Simulation summary

[PET-OMat-S (machine-learned potential)] C2CrMo in P4/mmm: average volume per atom = 9.7 Å^3/atom
[HSE06@PBE] Al4As2PSb in Pm, -2% biaxial strain in the (001) plane: computed bandgap energy = 0.99 eV
[DFT (LDA)] Mo2Se3Te in P-3m1 (remark: doubtful: it includes the strain energy of another functional's geometry): E_f = -0.57 eV/atom
[SevenNet-l3i5 (machine-learned potential)] HfZr in R-3m: average volume per atom = 23.0 Å^3/atom
[DFT (PBEsol)] BaPbZr2O6 in P4/mmm (remark: doubtful): m_e* = 0.90 m₀
[DFT (LDA)] Si3Sn in P-4m2, +3% biaxial strain in the (001) plane: computed minimum direct energy gap = 0.302 eV
[DFT (r2SCAN)] CeOS in F-43m (remark: doubtful: it includes the strain energy of another functional's geometry): E_f = -2.40 eV/atom
[DFT (r2SCAN)] rocksalt stannous selenide in Fm-3m: bulk modulus B = 54 GPa; vs observed: SnSe (GeS-type orthorhombic (Phase I), Pnma): bulk modulus = 39.8 GPa (powder, 300 K, EOS fit to synchrotron XRD P-V data)